Computed values

| Formula | Symmetry | Theory | Volume [Å³/atom] | experiment |
|---|---|---|---|---|
| sulvanite Cu3NbTe4 | P-43m | r2SCAN | 26.5 | - |
| pyrite-type PtSb2 | Pa-3 | r2SCAN+rVV10 | 22.7 | volume 22.28 Å³/atom (diffraction) |
| CrRu | Pmma | r2SCAN | 13.2 | - |
| ReAsS | Pmn21 | r2SCAN+rVV10 | 16.3 | - |
| RbK3PbGe3 | P-43n | r2SCAN | 35.8 | - |
| Na2PtTe2 | Immm | HSE06+D3 | 28.4 | - |
| K4ZnMnV4O14 | P42/m | r2SCAN+U | 16.7 | - |
| YbMgB24C4 | Imm2 | r2SCAN | 7.4 | - |
| (SF3)(BF4) | P213 | r2SCAN+rVV10 | 13.3 | (SF3)(BF4) (Pnma): volume 13.77 Å³/atom (diffraction) |
| pyrite-type CdS2 | Pa-3 | r2SCAN | 21.3 | - |
| GaAl4As5 | R3m | HSE06 | 22.9 | - |
| AsTeSe2 | P1 | vdW-DF-cx | 28.3 | - |
| Rh2O3 | Pbca | r2SCAN | 10.4 | - |
| SrBi3 | C2/m | r2SCAN | 37.1 | - |
| Al5BiSb4 | R3m | HSE06+D3 | 28.6 | - |
| TaAsO5 | P-1 | r2SCAN | 10.5 | - |